{"compound": "wurtzite BP", "space_group": "P6_3mc, no. 186", "system": "+2.4% biaxial strain in the (11-20) plane, other dimensions held", "method": "PBE0@PBE", "calculated band-gap energy [eV]": 2.36, "measured": "unstrained BP (F-43m): band gap 2.0 eV (300 K)"}